Computed values

We ran PET-OMat-S (machine-learned potential) on 3R-calcium disilicide (biaxially strained by -2.4% in the (0001) plane) and found that its E(ε) − E(0) is 13.23 meV atom⁻¹ and its mean in-plane stress σ∥ (positive = tensile) is -4.103 GPa.
We ran r2SCAN+rVV10 on YInGaN3 (space group Imm2) and found that its calculated Eg (direct) is 0.994 eV.
As measured, La2CuO4 (Cmce) has a volume of 13.58 Å³/atom (diffraction). When T′-lanthanum cuprate (space group I4/mmm, No. 139) is calculated with PBE, the cell volume per atom is 14.8 A^3/atom.
When Cd2Zn6S5Se3 (space group P3m1) (+0.5% biaxial strain in the (11-20) plane) is calculated with MACE-MPA-0 (machine-learned potential), the cell volume per atom is 23.1 A^3/atom.
We ran HSE06@PBE on cesium silver indium chloride double perovskite (space group Fm-3m, No. 225) (under uniaxial strain of +1% in the [111] direction) and found that its calculated Eg (direct) is 2.260 eV.
When ordered Ta0.5Nb0.5V2 (space group F-43m, No. 216) (fixed TaNbCr4 cell) is calculated with r²SCAN, the calculated band-gap energy is 0.00 eV.
When TiCaCl5 (space group C2/c, No. 15) (under uniaxial strain of +0.75% in the [001] direction) is calculated with PBEsol, the largest on-site spin moment is 0.762 μ_B, the E(ε) − E(0) is 0.141 meV atom⁻¹ and the axial stress under uniaxial loading (tensile positive) is 0.457 GPa.
When Ti3NiSi4 (space group Pmc21) (+1% biaxial strain in the (001) plane) is calculated with LDA, the DOS near EF (about ±0.4 eV) is 0.574 states/eV per atom, the E(ε) − E(0) is 2.018 meV atom⁻¹ and the mean in-plane stress σ∥ (positive = tensile) is 2.113 GPa.